Calculated properties

Au₂AgZn (Fm3̄m, #225), under 16 GPa pressure by optB88-vdW → softest optical mode frequency at q = 0 (negative if unstable) 110.1 cm^-1
V₅Al (Cmmm, #65), under 15 GPa pressure by rMS-RPBEl → N(E) within ~0.2 eV of EF 0.988 states/eV per atom
BaMgGe (P4/nmm, #129) by LAK → volume per atom 29.6 A^3/atom [measured: volume = 28.42 Å³/atom (diffraction)]
CaAu₂Al (R3̄m, #166) by r²SCAN → basal-plane resistivity due to electron-phonon scattering at 300 K 8.495 μΩ·cm, c-axis resistivity due to electron-phonon scattering at 300 K 39.01 μΩ·cm, λe-ph 0.488, electron mean free path λ (300 K) 9.541 nm
Si₃SnO₆ (R3̄m, #166) by GGA-PBEsol → formation energy per atom -1.54 eV per atom
Sn₂Ge₂SSe₃ (R3m, #160) by HSEsol → theoretical energy band gap 0.37 eV
LaGdCo6B4 (P6/mmm) by r²SCAN (remark: doubtful) → volume per atom 11.1 A^3/atom
MgCdSe₂ (Cm, #8) by HISS → volume per atom 27.3 A^3/atom
Mg₂PtO₄ (Cmmm, #65) by MACE-MPA-0 (machine-learned potential) → formation energy per atom -1.95 eV per atom
Sc₃In₃Al₂N₈ (P2/m, #10) by CAM-B3LYP → theoretical minimum direct band gap 6.303 eV
Co₂SbAsSe₂ (P2₁, #4) by PET-MAD-S 1.6 (machine-learned potential) → G_Hill 83.65 GPa, Young's modulus (Voigt–Reuss–Hill average) 202.8 GPa, Poisson's ratio (Hill) 0.212, longitudinal sound speed in the polycrystalline material 5.446 km/s, aggregate shear-wave velocity VS 3.293 km/s, Debye temperature from elastic wave velocities 421.9 K
Be₄SeTe₃ (P4̄m2, #115), under 2 GPa pressure by r²SCAN → volume change -2.914 %
Ti₂GaSb₃ (P4̄m2, #115) by GGA-PBEsol (remark: without LO-TO splitting) → maximum zone-center phonon frequency (no LO-TO splitting) 259 cm^-1
In₄AlAsBi₄ (R3m, #160) by optB88-vdW (remark: doubtful: it includes the strain energy of another functional's geometry) → formation energy per atom 0.02 eV per atom
Cr3MnGa2 (P4mm) by r2SCAN+SOC → N(E) within ~0.2 eV of EF 0.686 states/eV per atom
CdSe (C2/m, #12) by r²SCAN → volume per atom 23.0 A^3/atom [measured: CdSe (P63mc): volume = 28.05 Å³/atom (diffraction)]